Simulation summary

Compound  Symmetry  System  experimental value  Method  Remark  Result
Pt4Cd2InGa  P4/mmm, No. 123  -  -  r2SCAN meta-GGA  -  volume 16.7 Å³/atom
Zr2NbMo3  R-3m, No. 166  -  -  GGA-PBEsol  without LO-TO splitting  highest-frequency Γ mode without LO–TO splitting 328 1/cm
SrYLuF8  C2/c, No. 15  -  -  PET-MAD-S 1.6 (machine-learned potential)  -  bulk modulus B 92 GPa
Sc2Ti2BiSb  I4mm, No. 107  -  -  HSE06 hybrid DFT  -  formation energy -0.64 eV atom⁻¹
CsRb2ReO4  I-4, No. 82  -  -  HSE06 hybrid DFT  -  volume 22.7 Å³/atom
In4Al2Sb3As3  P3m1, No. 156  -  -  r2SCAN meta-GGA  -  589 nm reflectivity 36.62 %; n at 589 nm 4.001; extinction coefficient at 589 nm 0.491; n at 193 nm 1.017; extinction coefficient at 193 nm 2.317
Mo3Ir2Ni  P-6m2, No. 187  -  -  GGA-PBEsol  -  bulk modulus B 302 GPa
Ti2WAl  P4/mmm, No. 123  -  -  r2SCAN meta-GGA  -  lattice parameter a 3.253 Å; c lattice constant 6.097 Å; density 7.891 g/cm³; mean nearest-neighbour (NN) spacing 2.739 Å
Nb2Ni  Cmmm, No. 65  Amm2 site ordering  -  GGA-PBEsol  -  near-Fermi-level density of states (DOS, window half-width ≈ 0.4 eV) 1.088 states/eV per atom; ΔE relative to the Fmmm configuration 90.24 meV per atom
Ta2CoNiSi4  Pm  -  -  r2SCAN meta-GGA  -  volume 12.9 Å³/atom
FeAlGe  P4/nmm, No. 129  -  -  GGA-PBEsol  -  elastic modulus C33 291.3 GPa; elastic modulus C44 61.28 GPa; isotropic Poisson ratio (VRH) 0.269; polycrystalline P-wave velocity 6.333 km/s; shear sound speed (polycrystalline) 3.562 km/s; Θ_D (elastic) 489.9 K
PdCu2Al3  P4/mmm, No. 123  -1.6% biaxial strain parallel to (001)  -  r2SCAN meta-GGA  -  near-Fermi-level density of states (DOS, window half-width ≈ 0.2 eV) 0.200 states/eV per atom; average in-plane stress (tensile positive) -0.080 GPa
In7GaTe3Se5  P3m1, No. 156  under 1.5 GPa  -  r²SCAN+rVV10  -  computed VBM–CBM gap 0.39 eV
BiGaSe2Te  R3m, No. 160  under 8 GPa  -  r²SCAN+D3(BJ)  -  computed VBM–CBM gap 0.00 eV
laitakarite (Bi4Se3)  -  -  volume = 30.08 Å³/atom (diffraction)  r²SCAN+rVV10  -  volume 30.7 Å³/atom
C8H8OS2  P-1, No. 2  +1% biaxial strain parallel to (001)  unstrained C8H8OS2 (P-1): volume = 10.56 Å³/atom (123 K, diffraction)  rVV10  -  volume 10.4 Å³/atom
Li3VSSe3  R3m, No. 160  -  -  GGA-PBEsol  -  elastic modulus C33 14.82 GPa; elastic modulus C44 9.55 GPa; polycrystalline P-wave velocity 2.600 km/s; shear sound speed (polycrystalline) 1.358 km/s; Θ_D (elastic) 149.7 K
HgPbMn2Te4  C2/m, No. 12  -  -  PET-OMat-S (machine-learned potential)  -  bulk modulus B 39 GPa
C14H10N4Se4  P-1, No. 2  under 1 GPa  -  rVV10  -  density 2.600 g/cm³; mean nearest-neighbour (NN) spacing 1.230 Å; mean distance between the Se site and its first-shell neighbors 1.894 Å
Hf3VCo2Ge3  Amm2  -  -  DFT-LDA  -  near-Fermi-level density of states (DOS, window half-width ≈ 0.2 eV) 0.830 states/eV per atom
CsKH2Br4  I422, No. 97  -  -  HSE06 hybrid DFT  -  formation energy -1.14 eV atom⁻¹
RbKMoCl4Br2  C2  -  -  GGA-PBEsol  -  near-Fermi-level density of states (DOS, window half-width ≈ 0.2 eV) 0.586 states/eV per atom; spin polarization near E_F 100 %; maximum spin magnetic moment on a single atom 1.425 Bohr magnetons
SbSeCl  P6_3mc, No. 186  -  -  r²SCAN+D3(BJ)  -  formation energy -0.60 eV atom⁻¹
NiAg8In5  Amm2, No. 38  -  -  r2SCAN meta-GGA  -  lattice parameter a 4.603 Å; b lattice parameter 3.110 Å; c lattice constant 36.34 Å; density 9.547 g/cm³; mean nearest-neighbour (NN) spacing 2.856 Å; shortest Ni–X distance (X in the first shell) 2.843 Å
Sr2IrPtGa4  Amm2, No. 38  -0.75% biaxial strain parallel to (001)  -  r2SCAN meta-GGA  -  near-Fermi-level density of states (DOS, window half-width ≈ 0.2 eV) 0.421 states/eV per atom; energy relative to the unstrained structure 1.434 meV per atom; average in-plane stress (tensile positive) -1.263 GPa
B2 CoSi  -  AFM, alternating (111) planes  -  rVV10  -  near-Fermi-level density of states (DOS, window half-width ≈ 0.4 eV) 0.939 states/eV per atom; maximum spin magnetic moment on a single atom 0.000 Bohr magnetons; total energy with respect to the ferromagnetically initialised solution 24.47 meV per Co atom
Au5NiP  P4/mmm, No. 123  -  -  LAK  doubtful: it includes the strain energy of another functional's geometry  formation energy 0.28 eV atom⁻¹
rutile VO2  P4_2/mnm, No. 136  up-down-up-down spin configuration  -  BEEF-vdW  doubtful  maximum spin magnetic moment on a single atom 0.621 Bohr magnetons; energy relative to the ferromagnetically initialized solution 107.1 meV per V atom
In8Pb3  C2/m, No. 12  -  -  r2SCAN meta-GGA  -  density 8.366 g/cm³; mean nearest-neighbour (NN) spacing 3.307 Å; mean distance between the lead site and the 12 closest atoms 3.403 Å
C6H3Br3  C2/c, No. 15  -  -  r²SCAN+D3(BJ)  doubtful  effective mass of electrons 1.29 m_0
AmOBr  -  sheet, +2.25% biaxial strain in its plane  -  r2SCAN meta-GGA  doubtful  near-Fermi-level density of states (DOS, window half-width ≈ 0.2 eV) 0.451 states/eV per atom; spin polarization near E_F 100 %
UNiGa  P-62m, No. 189  -  Debye temperature = 290 K (single crystal, calorimetric, specific heat)  SevenNet-l3i5 (machine-learned potential)  -  elastic modulus C44 43.55 GPa; isotropic Poisson ratio (VRH) 0.383; polycrystalline P-wave velocity 3.464 km/s; shear sound speed (polycrystalline) 1.508 km/s; Θ_D (elastic) 197.0 K